Computed values

formula & space group & case & method & remark & result & experiment \\
\hline
low quartz (O$_{2}$Si) & - & (0001) slab, 9.2 Å thin film & HSE03 & - & electron affinity 4.51 eV & O2Si (phase not stated): electron affinity 0.9 eV \\
cubic Mg$_{2}$Si & Fm-3m & V$_\text{Mg}^{×}$ center, silicon-rich, 24 atoms/cell & SCAN & doubtful & energy of formation 1.81 eV & - \\
YCu2 & Imma & (100) surface, 8.5 Å film & DFT (PBEsol) & - & density of states within about 0.2 eV of the Fermi energy 0.648 states/eV per atom & - \\
trigonal GaInPSb & P3m1 & - & DFT (PBE) & - & volume per atom 28.6 Å³/atom & - \\
orthorhombic SiTaTiZn & Fmmm & - & MACE-MPA-0 (machine-learned potential) & - & formation energy per atom -0.29 eV atom⁻¹ & - \\
FeCoNi & I4mm & (100) surface, 4.9 Å film & DFT (LDA) & - & work function φ 4.32 eV & - \\
2H-CSi & P6$_{3}$mc & In$_\text{Si}$ center, substituted fraction x = 1/18 & DFT (PBEsol) & - & substitutional energy 4.27 eV & - \\
trigonal AlAsGaN & P3m1 & V$_\text{Al}^{×}$ center, relative to the pure elements, supercell of 36 atoms & DFT (PBEsol) & - & energy of formation 0.67 eV & - \\
cubic CMo(110) surface & F-43m & 6.6 Å thin film & DFT (PBEsol) & - & surface energy 1.86 J/m^2 & - \\
hexagonal InTe(10-10) surface & P6$_{3}$/mmc & 3.7 Å thin film & DFT (PBE) & - & surface energy 0.26 J/m^2 & - \\
CuInSe2 & P-4m2 & - & r2SCAN+rVV10 & doubtful & C$_{44}$ 29.33 GPa; Poisson's ratio (Voigt–Reuss–Hill average) 0.352; speed of sound (longitudinal, polycrystalline) 4.003 km s⁻¹; aggregate shear-wave velocity V$_{S}$ 1.914 km s⁻¹; elastic Debye temperature θ$_{D}$ 221.4 K & CuInSe2 (I-42d): Poisson's ratio 0.35 (polycrystal, 295 K, from pulse-echo speeds of sound), Debye temperature 243.7 K (polycrystal, from elastic constants, pulse-echo overlap sound velocities); CuInSe2 (diamond-like, I-42d): longitudinal speed of sound 3.77 km/s (literature experiment), transverse speed of sound 2.1 km/s (literature experiment) \\
open-framework Si (Si24) & - & V$_\text{Si}^{×}$ center (site 1 of 3), supercell of 36 atoms & DFT (r2SCAN) & doubtful: the moment doesn't fit the electron count, so bands are partly filled on this k-mesh & total spin magnetic moment of the cell 1.331 Bohr magnetons; largest single-site spin moment (m$_{max}$) 0.216 Bohr magnetons & - \\
RuAl & R-3m & Sn substituting for Al, under -1.5% of biaxial strain in the (111) plane, 1 in 16 & DFT (PBEsol) & - & lattice parameter a 4.145 Å; unit cell dimension c 5.257 Å; mean distance between the dopant and its 8 nearest neighbours 2.608 Å; change in average atomic volume 0.934 % & - \\
orthorhombic AlGaN$_{3}$Sc(010) surface & Imm2 & 6.5 Å thin film & DFT (PBEsol) & - & computed E$_{gap}$ 1.88 eV & - \\
tetragonal AgCuSn & I4/mmm & - & DFT (PBE) & - & C$_{33}$ 126.7 GPa; C$_{44}$ 6.31 GPa; Poisson's ratio (Voigt–Reuss–Hill average) 0.407; speed of sound (longitudinal, polycrystalline) 3.220 km s⁻¹; aggregate shear-wave velocity V$_{S}$ 1.274 km s⁻¹; elastic Debye temperature θ$_{D}$ 160.9 K & - \\
Ta4C3 & R3m & neutral C vacancy (site 3 of 3), 28-atom cell, C-rich & PBE+rVV10L & doubtful: it includes the strain energy of another functional's geometry & energy of formation 0.71 eV & - \\
monoclinic Co$_{2}$CuNi & C2/m & - & PET-OMat-S (machine-learned potential) & - & volume per atom 11.1 Å³/atom & - \\
rhombohedral As$_{2}$NiSn & R3m & - & DFT (LDA) & doubtful: it includes the strain energy of another functional's geometry & formation energy per atom 0.09 eV atom⁻¹ & - \\
bcc Au(111) surface & - & 9.4 Å thin film & DFT (LDA) & - & density of states within about 0.2 eV of the Fermi energy 0.348 states/eV per atom & - \\
RuCuAl4 & P4/nmm & (100) surface, 8.3 Å film & DFT (PBE) & - & surface energy 1.25 J/m^2 & - \\
tetragonal N$_{4}$NbTi$_{3}$(100) surface & I4/mmm & 6.4 Å thin film & DFT (PBE) & - & mean distance to the closest neighbouring atom 2.068 Å; slab thickness between the outermost nuclei 4.507 Å; min. internuclear distance 1.995 Å & - \\
tetragonal LiSc(100) surface & P4/nmm & 9.6 Å thin film & DFT (r2SCAN) & - & work function φ 3.11 eV & - \\
HfS$_{2}$ & - & Cl$_\text{S}$ center in a sheet, substituted fraction x = 1/24 & hybrid DFT (HSE06) & doubtful & electron affinity 4.88 eV & - \\
tetragonal C$_{2}$Hf$_{3}$N & I4/mmm & - & AM05 & - & formation energy per atom -1.42 eV atom⁻¹ & - \\
rutile IrO$_{2}$ & - & B$_\text{i}^{×}$ center, iridium-rich, 24 atoms/cell & DFT (r2SCAN) & doubtful: it includes the strain energy of another functional's geometry & energy of formation 0.12 eV & - \\
gamma-NOTa(001) surface & - & 6.4 Å thin film & DFT (r2SCAN) & - & ionization potential 6.24 eV & - \\
rhombohedral MgPb & R-3m & - & DFT (PBE) & - & N(E$_{F}$) 0.315 states/eV per atom; mean carrier speed at the Fermi energy 12.02 10⁵ m/s & - \\
rhombohedral SSeSn$_{2}$(11-20) surface & R-3m & 4.2 Å thin film & PET-MAD-S 1.6 (machine-learned potential) & - & surface energy 0.12 J/m^2 & - \\
alpha-quartz GeO$_{2}$(0001) surface & P3$_{2}$21 & 11.3 Å thin film & DFT (r2SCAN) & - & ionization potential 8.61 eV & - \\
hexagonal BaPtSb(11-20) surface & P-6m2 & 9.2 Å thin film & DFT (PBE) & - & density of states within about 0.2 eV of the Fermi energy 0.836 states/eV per atom & - \\
trigonal Al$_{2}$As$_{2}$InP & P3m1 & P$_\text{As}^{×}$ center (next to 3 Al and 1 In), relative to the pure elements, supercell of 54 atoms & PET-OMat-S (machine-learned potential) & - & energy of formation -0.14 eV & - \\
GaAl2B3As6 & Cm & - & PET-OMat-S (machine-learned potential) & - & formation energy per atom -0.05 eV atom⁻¹ & - \\